DFT results

Crystal, Symmetry, System, experiment, Method, Remark, Result
BaMnSb2, I4/mmm, +2.4% biaxial strain in the (001) plane, "BaMnSb2 (I4/mmm): ordered moment = 3.95 μB (for Mn, at 4 K, by neutron diffraction, on a single crystal)", PBEsol, not the ground state, density of states N(E) averaged over approximately EF ± 0.2 eV 0.729 states/eV per atom; spin polarization near the Fermi level -12.66 %; largest on-site spin moment 3.697 μ_B
Ti2VTa2C5, R-3m, -1.5% biaxial strain in the (0001) plane, -, r2SCAN, -, total energy per atom referenced to zero strain 9.532 meV atom⁻¹; ⟨σ∥⟩ (tension positive) -10.12 GPa
Co3GeSi2, Cmmm, -, -, vdW-DF, -, total magnetic moment per atom 0.27 μB per atom
LaNiSi, "I41md, tetragonal", -1% biaxial strain in the (001) plane, -, MACE-MPA-0 (machine-learned potential), -, total energy per atom referenced to zero strain 1.224 meV atom⁻¹; ⟨σ∥⟩ (tension positive) -0.953 GPa
beta-molybdenum disilicide, -, +2% biaxial strain in the (0001) plane, unstrained MoSi2 (I4/mmm): volume = 13.42 Å³/atom (diffraction), r2SCAN, -, V/N 13.7 Å3/atom
SnHgSe2, "Cm, monoclinic", +0.5% biaxial strain in the (001) plane, -, PBE+D3(BJ), -, total energy per atom referenced to zero strain 0.193 meV atom⁻¹; ⟨σ∥⟩ (tension positive) 0.229 GPa
cubic perovskite BiAlO3, Pm-3m, at 4 GPa, -, PBEsol, without LO-TO splitting, top zone-centre optical mode 731 cm^-1
ordered In0.5Ga0.5As0.5Sb0.5, "P3m1, trigonal", -1.6% biaxial strain in the (10-10) plane, -, LDA, -, V/N 27.1 Å3/atom
PbCuPF, "P4/mmm, tetragonal", -, -, r2SCAN, -, formation energy from the elements -0.67 eV atom⁻¹
ordered MgSn0.5Si0.5N2, "I-4, tetragonal", "-3% biaxial strain in the (001) plane, other dimensions held", -, SevenNet-l3i5 (machine-learned potential), -, total energy per atom referenced to zero strain 23.40 meV atom⁻¹; ⟨σ∥⟩ (tension positive) -10.66 GPa
TaWTe4, P-6m2, -, -, rev-vdW-DF2, -, density of states N(E) averaged over approximately EF ± 0.2 eV 0.559 states/eV per atom
GeSSe, "P3m1, trigonal", -, -, PBE+D3, -, elastic tensor component C44 9.08 GPa
AgTe2Se, "I4/mmm, tetragonal", "-4.5% uniaxial strain along [001], other dimensions held", -, WC, doubtful, total energy per atom referenced to zero strain 20.68 meV atom⁻¹
monoclinic hafnium dioxide, -, -, -, PBE, -, hole conductivity effective mass (directional harmonic mean) 2.472 m_0
TaGe2 (tantalum digermanide), "I4/mmm, tetragonal", -, -, r2SCAN, -, density of states N(E) averaged over approximately EF ± 0.2 eV 0.261 states/eV per atom; mean carrier speed at the Fermi energy 8.418 10⁵ m/s
Li2PdO2, "C2/m, monoclinic", -, -, r2SCAN, -, calculated bandgap 0.00 eV
ordered K0.5Li0.5TaO3, "R3, rhombohedral", +2% uniaxial strain along [0001], -, PBEsol, -, conduction-band effective mass 0.71 m_0
PbBi2RuO6, "Pmm2, orthorhombic", -, -, PBEsol, -, V/N 16.2 Å3/atom
MgEu, "Pm-3m, cubic", -1% uniaxial strain along [001], -, PBE, -, total magnetic moment per atom 3.58 μB per atom
WMoS2Se2, P-3m1, -1% uniaxial strain along [1-100], -, r2SCAN+D3(BJ), -, V/N 19.1 Å3/atom
Ba2BiNbO6, P4/mmm, at 10 GPa, "Ba2BiNbO6 (double perovskite, R-3): band gap = 2.8 eV (film, 300 K, UV-vis-NIR absorption)", PBEsol, -, calculated bandgap 0.00 eV
Zn, R-3m, -, -, PBE, doubtful: the cell is unstable against strain in DFT, elastic tensor component C11 109.7 GPa; elastic tensor component C12 60.18 GPa; elastic tensor component C13 46.19 GPa; elastic tensor component C33 57.28 GPa; elastic tensor component C44 -11.31 GPa
Te2MoO9, Cmmm, -, -, TPSS, doubtful: it includes the strain energy of another functional's geometry, formation energy from the elements -1.13 eV atom⁻¹
ordered In0.6Al0.2Ga0.2P, "Cm, monoclinic", -, -, PBEsol, -, V/N 23.2 Å3/atom
Pb6C5, "C2/m, monoclinic", -, -, PBEsol, -, calculated bandgap 0.00 eV
MgZnNF, "P-6m2, hexagonal", -, -, PBEsol, -, minimum optical phonon frequency ω_min at the Γ point (imaginary modes negative) 135.6 cm^-1
Ti4MoN5, R-3m, -3% uniaxial strain along [0001], -, r2SCAN, -, calculated bandgap 0.00 eV
NiCu3, "I4/mmm, tetragonal", -, -, r2SCAN, -, density of states N(E) averaged over approximately EF ± 0.2 eV 0.422 states/eV per atom; mean carrier speed at the Fermi energy 6.054 10⁵ m/s
Co2NiSi6, "P-3m1, trigonal", -, -, r2SCAN, -, formation energy from the elements -0.43 eV atom⁻¹
BiSbSe3, "R3m, rhombohedral", -, -, r2SCAN+D3(BJ), -, conduction-band effective mass 0.14 m_0
Mg4As2Se, "P-6m2, hexagonal", -, -, MACE-MPA-0 (machine-learned potential), -, minimum optical phonon frequency ω_min at the Γ point (imaginary modes negative) -30.85 cm^-1
ordered Mg0.5Cd0.5ScV, "Cmmm, orthorhombic", +2.4% biaxial strain in the (001) plane, -, PBE, -, total energy per atom referenced to zero strain 4.243 meV atom⁻¹; ⟨σ∥⟩ (tension positive) 1.389 GPa